Simulation summary

With hybrid DFT (HSE06), we obtain for a thin film exposing the (100) face of FeGe₂ (approximately 9 Å thick, with Pb on the outermost Ge sites) a magnetic moment of 0.77 μB per atom. Calculations on the (11-20) La₂CoCuO₆ surface (space group #148) (thickness t = 8.2 Å) with r2SCAN+rVV10 (remark: doubtful) yield a magnetic moment of 0.27 μB per atom. Calculations on LuY₂Fe₉ (space group #166) with DFT (r2SCAN) yield a magnetic moment of 1.63 μB per atom. With hybrid DFT (HSE06), we obtain for RuCo₂Ni₂ (space group #12) a magnetic moment of 1.38 μB per atom. With DFT (LDA), we obtain for a two-dimensional structure of CoFCl (space group #11) (2-layer) a magnetic moment of 1.00 μB per atom. With DFT (r2SCAN), we obtain for the (110) Co₂Si surface (space group #62) (thickness t = 4.4 Å) a magnetic moment of 0.89 μB per atom. With DFT (PBEsol), we obtain for the (100) FeCo₄Ge surface (space group #12) (thickness t = 14.9 Å) a magnetic moment of 1.31 μB per atom. Calculations on Fe₄Ni₅ (space group #71) with DFT (PBEsol) yield a magnetic moment of 1.51 μB per atom. With DFT (LDA), we obtain for the (100) CoNiCu surface (space group #129) (thickness t = 6.2 Å) a magnetic moment of 0.75 μB per atom. Calculations on the (10-10) NiCu₅ surface (space group #164) (thickness t = 6.5 Å) with HISS yield a magnetic moment of 0.14 μB per atom. With PBEsol+SOC, we obtain for GdPd2Ga2Si (space group Cmmm) a magnetic moment of 1.16 μB per atom. With HSE12s, we obtain for the (100) WV₂O₆ surface (space group #136) (thickness t = 9.3 Å) (remark: doubtful: the run may have ended in a false, metastable or unconverged electronic or spin state) a magnetic moment of 0.44 μB per atom. With DFT (PBEsol), we obtain for the (101) surface of La3Cr2N6 (space group I4/mmm) (11.2 Å film) (remark: doubtful) a magnetic moment of 0.15 μB per atom. Calculations on the (11-20) CoNiCu₂ surface (space group #187) (thickness t = 4.9 Å) with DFT (r2SCAN) yield a magnetic moment of 0.62 μB per atom. Calculations on the (10-10) surface of MgVN2 (space group R-3m) (6.7 Å film) with DFT (r2SCAN) yield a magnetic moment of 0.25 μB per atom. With DFT (r2SCAN), we obtain for the (110) RhPtNiGa surface (space group #216) (thickness t = 6.3 Å) a magnetic moment of 0.40 μB per atom. Calculations on MgCrO3 (space group R-3) with hybrid DFT (HSE06) yield a magnetic moment of 0.40 μB per atom. With MGGAC, we obtain for Ta2CrSe6 (space group C2/m) a magnetic moment of 0.29 μB per atom. Calculations on Sr₂NiF₆ (space group #164) with DFT (PBEsol) yield a magnetic moment of 0.22 μB per atom. With DFT (r2SCAN), we obtain for the (10-11) Ti₂Cr₂C₃ surface (space group #166) (thickness t = 5.1 Å) a magnetic moment of 0.30 μB per atom. Calculations on the (001) Fe₃Ni₄ surface (space group #71) (thickness t = 8.7 Å) with DFT (PBEsol) yield a magnetic moment of 1.53 μB per atom. With DFT (r2SCAN), we obtain for the (001) surface of FePt3Ga (space group C2/c) (4.4 Å film) a magnetic moment of 0.86 μB per atom. Calculations on Mn₄PdNi₅ (space group #47) with HSE12 (remark: doubtful: it relaxed to a cell whose proportions differ from the given one's by over 8%) yield a magnetic moment of 2.11 μB per atom. Calculations on the (11-20) UHg₂ surface (space group #191) (thickness t = 5.1 Å) with hybrid DFT (HSE06) yield a magnetic moment of 1.21 μB per atom. With DFT (r2SCAN), we obtain for Mn₂ZnGa (space group #225) a magnetic moment of 1.80 μB per atom. With DFT (PBEsol), we obtain for ZrCr₃Mo₃P₄ (space group #187) a magnetic moment of 0.12 μB per atom. Calculations on the (0001) surface of TiCo3 (space group P63/mmc) (6.2 Å film) with DFT (PBEsol) yield a magnetic moment of 0.75 μB per atom. Calculations on the (100) CeAu₄Zn₂ surface (space group #139) (thickness t = 3.5 Å) with mBEEF yield a magnetic moment of 0.19 μB per atom. With DFT (PBEsol), we obtain for HfMoWO₉ (space group #99) (remark: doubtful: two programs disagree under PBEsol) a magnetic moment of 0.16 μB per atom. With DFT (PBEsol), we obtain for MnGaGe (space group I4/mmm) a magnetic moment of 0.55 μB per atom. As measured, MnGaGe (P4/nmm) has a net moment of 0.553 μB/atom (at 4.2 K, from the saturation magnetisation). Calculations on the (010) VO₂ surface (space group #2) (thickness t = 15.0 Å) with hybrid DFT (HSE06) yield a magnetic moment of 0.33 μB per atom. With DFT (LDA), we obtain for the (110) IrNiO₄ surface (space group #109) (thickness t = 8.8 Å) a magnetic moment of 0.00 μB per atom.